{"compound": "Mg3As2", "space_group": "Pn-3m", "method": "DFT-r2SCAN", "a [Å]": 6.163, "density ρ [g/cm3]": 3.160, "average nearest-neighbor distance [Å]": 2.669, "average distance from As to its 6 nearest neighbors [Å]": 2.669, "experiment": "a = 6.1 Å (diffraction); Mg3As2 (phase not stated): density 3.15 g/cm³ (298 K)"}
{"compound": "TiMoSeTe3", "space_group": "P3m1", "method": "rev-vdW-DF2", "a [Å]": 3.574}
{"compound": "TaSiC2", "space_group": "P3m1", "system": "point defect N_C (next to 4 Ta), 1 in 16", "method": "DFT-PBEsol", "a [Å]": 3.200, "c lattice constant [Å]": 10.90, "average distance from the dopant site to its 4 nearest neighbors [Å]": 2.018, "relative change in mean atomic volume [%]": -0.661}
{"compound": "SnGe3", "space_group": "Pmn21", "system": "B substituting for Ge (next to 4 Ge), 8.33% B", "method": "DFT (LDA)", "a [Å]": 4.013, "unit-cell parameter b [Å]": 8.094, "c lattice constant [Å]": 5.734, "average distance from the dopant site to its 4 nearest neighbors [Å]": 2.122, "relative change in mean atomic volume [%]": -6.417}
{"compound": "MnNiP", "space_group": "Pnma", "method": "DFT (LDA)", "a [Å]": 5.553, "unit-cell parameter b [Å]": 3.441, "c lattice constant [Å]": 6.608, "density ρ [g/cm3]": 7.606, "average nearest-neighbor distance [Å]": 2.188, "minimum interatomic distance [Å]": 2.149}
{"compound": "Sn4GeSeTe4", "space_group": "R3m", "system": "point defect Sb_Te (site 3 of 4), 25% Sb", "method": "DFT-PBEsol", "a [Å]": 4.283, "c lattice constant [Å]": 53.40, "average distance from the dopant site to its 6 nearest neighbors [Å]": 3.011, "relative change in mean atomic volume [%]": -2.980}
{"compound": "Ga3PAs2", "space_group": "Imm2", "system": "S substituting for P, 1 in 5", "method": "DFT-PBEsol", "a [Å]": 3.984, "unit-cell parameter b [Å]": 11.86, "c lattice constant [Å]": 5.594, "average distance from the dopant site to its 4 nearest neighbors [Å]": 2.455, "relative change in mean atomic volume [%]": 1.258}
{"compound": "InGa3Te2S2", "space_group": "P3m1", "method": "PBE+D3(BJ)", "a [Å]": 3.927, "c lattice constant [Å]": 16.24}